Calculated properties

As measured, Mg3As2 (Pn-3m) has a volume of 22.70 Å³/atom (diffraction).
Q: What does PET-MAD-S 1.6 (machine-learned potential) give for beta-trimagnesium diarsenide?
A: The cell volume per atom is 21.2 Å³/atom.

Q: What does MACE-MPA-0+D3(BJ) (machine-learned potential) give for Ga2AlP3 in P3m1?
A: The cell volume per atom is 20.2 Å³/atom.